1. Mg2Zn2STe3 (Pmm2): GGA-PBEsol (remark: doubtful) mean electronic dielectric constant ε_∞ 6.885, mean long-wavelength refractive index 2.624
2. AgSeO3 (P21/m), +3% biaxial strain in the (001) plane: DFT-LDA calculated E_g^dir 0.802 eV
3. KNbO3 (P4mm), -4.5% uniaxial strain along [001]: DFT-LDA total energy per atom referenced to zero strain 26.92 meV per atom, longitudinal stress in uniaxial tension (+) or compression (−) -18.64 GPa
4. hexagonal MoTi2C2Si (P-6m2): r2SCAN+D3(BJ)-ATM calculated bandgap 0.00 eV
5. cubic perovskite caesium magnesium chloride, at 1 GPa: BLYP static ε_r 11.1
6. orthorhombic Ni2W (Immm): HSE volume 12.0 Å^3/atom
7. InGa5P3As3 (P3m1): optB88-vdW volume 23.7 Å^3/atom
8. orthorhombic ordered HgSe0.6Te0.4 (Imm2): SevenNet-0+D3(BJ) (machine-learned potential) (remark: without LO-TO splitting) highest phonon wavenumber at q = 0 (without LO–TO splitting) 162 cm^-1
9. orthorhombic CdMg6O7 (Immm): GGA-PBEsol volume 10.0 Å^3/atom
10. orthorhombic ZnTi2Ge3 (Amm2), (100) in-plane biaxial strain of +1%: r²SCAN electronic DOS in a window of about ±0.2 eV centered on the Fermi energy 0.474 states/eV per atom, total energy per atom referenced to zero strain 1.974 meV per atom, average in-plane stress (σ_xx + σ_yy)/2 (tensile > 0) 1.934 GPa
11. elpasolite CuKCs2F6: r2SCAN+rVV10 calculated bandgap 2.15 eV
12. α-Bi2SeO5 (Aem2), -1.6% biaxial strain in the (100) plane: rVV10 min. optical phonon freq. at Γ (imag. as negative) 25.61 cm^-1
13. tetragonal Al2Ag2La (I4/mmm), +1% strain applied along the [110] axis: MACE-MPA-0 (machine-learned potential) total energy per atom referenced to zero strain 0.432 meV per atom, longitudinal stress in uniaxial tension (+) or compression (−) 0.634 GPa
14. monoclinic Zn6ZrHfY4 (C2/m): HSE electronic DOS in a window of about ±0.4 eV centered on the Fermi energy 0.656 states/eV per atom, mixing energy relative to Y2ZrZn3 and Y2HfZn3 in the P-3m1 structure -0.346 meV per atom
15. monoclinic ordered Si0.5Ge0.5 (P21): r²SCAN volume 19.5 Å^3/atom
16. monoclinic ordered PtSi0.75Ge0.25 (Pm): HISS+SOC calculated bandgap 0.00 eV
17. TiTaGaC (P-3m1), -3% biaxial strain in the (0001) plane: MACE-MPA-0 (machine-learned potential) volume 13.6 Å^3/atom
18. stannite ZnCu2GeTe4: PET-OMat-S (machine-learned potential) formation energy from the elements -0.19 eV atom⁻¹
19. tetragonal ZnIrBa2N (P4/mmm): SevenNet-l3i5 (machine-learned potential) bulk modulus B_0 60 GPa
20. hexagonal ZnAg5 (P-6m2): optB86b-vdW volume 16.7 Å^3/atom
21. MgZn3S2Se2 (Amm2): r2SCAN+rVV10 formation energy from the elements -1.07 eV atom⁻¹
22. CdMgSSe (P3m1): r²SCAN min. optical phonon freq. at Γ (imag. as negative) 25.84 cm^-1
23. rhombohedral ordered Mg0.5Zn0.5O (R3m), under biaxial strain of +3.6% in the (10-10) plane, other dimensions fixed: GW (G0W0@r2SCAN) calculated E_g^dir 3.315 eV; vs expt.: Mg0.5Zn0.5O (alloy, P63mc): band gap = 4.5 eV (film)
24. In2Ga3N5 (I-4m2): HSE average electron effective mass 0.14 m_e
25. MnNi2Zn4 (R-3m): HSE (remark: doubtful) elastic tensor component C11 203.5 GPa, elastic tensor component C12 83.96 GPa, elastic tensor component C13 36.94 GPa, elastic tensor component C33 218.2 GPa, elastic tensor component C44 -5.54 GPa
26. beta-hafnium molybdate (C2/c), (001) in-plane biaxial strain of +2%: WC calculated E_g^dir 2.956 eV
27. orthorhombic Au3AgTa6 (Amm2): r²SCAN min. optical phonon freq. at Γ (imag. as negative) 54.92 cm^-1
28. monoclinic CoC2N2S2 (C2/m), at 0.5 GPa: HSE calculated bandgap 2.72 eV; vs expt.: CoC2N2S2 (C2/m) at ambient pressure: band gap = 3.2 eV (powder, diffuse reflectance)
29. orthorhombic TiWSiN (Pmm2): PET-MAD-S 1.6 (machine-learned potential) min. optical phonon freq. at Γ (imag. as negative) 171.4 cm^-1
30. Mg2Zn2S3Te (R3m): r²SCAN (remark: without LO-TO splitting) highest phonon wavenumber at q = 0 (without LO–TO splitting) 396 cm^-1
31. orthorhombic SiS2 (Ibam): r2SCAN+D3(BJ) calculated bandgap 3.13 eV
32. monoclinic InGa3AsSb2P (Pm): GGA-PBEsol (remark: without LO-TO splitting) highest phonon wavenumber at q = 0 (without LO–TO splitting) 338 cm^-1